DFT results

PBE0 gives RuIn8Cd7Cs8F48 [Cm, #8] a ΔH<sub>f</sub> of -2.62 eV atom⁻¹.

hybrid DFT (HSE06) predicts that AgCuSO<sub>4</sub> [Fdd2, no. 43] (nonmagnetic calculation) has a ΔH<sub>f</sub> of -0.96 eV atom⁻¹.

r2SCAN+rVV10 gives InAsTe<sub>3</sub> [P2<sub>1</sub>/c, no. 14] a ΔH<sub>f</sub> of -0.12 eV atom⁻¹.

DFT (r2SCAN) gives FeCo<sub>4</sub>Al [P4/nmm, no. 129] a ΔH<sub>f</sub> of -0.24 eV atom⁻¹.

DFT (r2SCAN) predicts that As4S4 [C2/c] has a ΔH<sub>f</sub> of -0.17 eV atom⁻¹. When it is measured, the formation enthalpy is -134.7 kJ/mol (298.15 K, fluorine bomb calorimetry).

hybrid DFT (HSE06) predicts that Sr<sub>3</sub>Cu<sub>2</sub>Sc<sub>2</sub>O<sub>5</sub>S<sub>2</sub> [I4/mmm, no. 139] has a ΔH<sub>f</sub> of -2.55 eV atom⁻¹.

r2SCAN+rVV10 gives Al<sub>6</sub>Ge<sub>5</sub> [R-3c, no. 167] a ΔH<sub>f</sub> of 0.05 eV atom⁻¹.

r2SCAN+rVV10 predicts that AuRhTe<sub>4</sub> [C2/m, no. 12] has a ΔH<sub>f</sub> of -0.28 eV atom⁻¹.

DFT (r2SCAN) predicts that RhSnS [Pbca] has a ΔH<sub>f</sub> of -0.59 eV atom⁻¹.

PBE0 predicts that CaLaAgF<sub>6</sub> [P3, no. 143] has a ΔH<sub>f</sub> of -3.55 eV atom⁻¹.

DFT (r2SCAN) predicts that Ag<sub>5</sub>In<sub>2</sub>O<sub>6</sub> [P-31m, no. 162] has a ΔH<sub>f</sub> of -0.80 eV atom⁻¹.

r2SCAN+rVV10 predicts that Sr<sub>3</sub>Hf<sub>2</sub>O<sub>7</sub> [Pbcn, no. 60] has a ΔH<sub>f</sub> of -3.59 eV atom⁻¹.

r2SCAN+rVV10 predicts that Ag<sub>2</sub>SnSeS<sub>2</sub> [Imm2, no. 44] has a ΔH<sub>f</sub> of -0.29 eV atom⁻¹.

DFT (r2SCAN) predicts that Pb2Mg(BO3)2 [C2/c] has a ΔH<sub>f</sub> of -2.22 eV atom⁻¹.

DFT (r2SCAN) predicts that BaGaAlS4 [P4/nbm] has a ΔH<sub>f</sub> of -1.56 eV atom⁻¹.

optB86b-vdW predicts that Ge<sub>3</sub>As<sub>2</sub>Se<sub>6</sub> [R-3m, no. 166] has a ΔH<sub>f</sub> of -0.19 eV atom⁻¹.

DFT (r2SCAN) gives Lu<sub>12</sub>Y<sub>11</sub>AgO<sub>24</sub>(O<sub>2</sub>)<sub>12</sub> [Cm, no. 8] a ΔH<sub>f</sub> of -3.06 eV atom⁻¹.

r2SCAN+rVV10 predicts that monoclinic SrBiO<sub>3</sub> has a ΔH<sub>f</sub> of -2.06 eV atom⁻¹.

r2SCAN+rVV10 gives WO(SO4)2 [P21/c] a ΔH<sub>f</sub> of -1.59 eV atom⁻¹.

DFT (PBEsol) predicts that Cu3Au-type La<sub>3</sub>In has a ΔH<sub>f</sub> of -0.33 eV atom⁻¹.

DFT (r2SCAN) predicts that UPd2Al3 [P6/mmm, #191] has a ΔH<sub>f</sub> of -0.72 eV atom⁻¹.

DFT (r2SCAN) predicts that Ti4Cd2N [Fd-3m] has a ΔH<sub>f</sub> of -0.41 eV atom⁻¹.

DFT (r2SCAN) gives pyrochlore bismuth zirconate a ΔH<sub>f</sub> of -2.55 eV atom⁻¹.

DFT (r2SCAN) gives PbIn<sub>2</sub>O<sub>5</sub> [Cmcm, no. 63] a ΔH<sub>f</sub> of -1.47 eV atom⁻¹.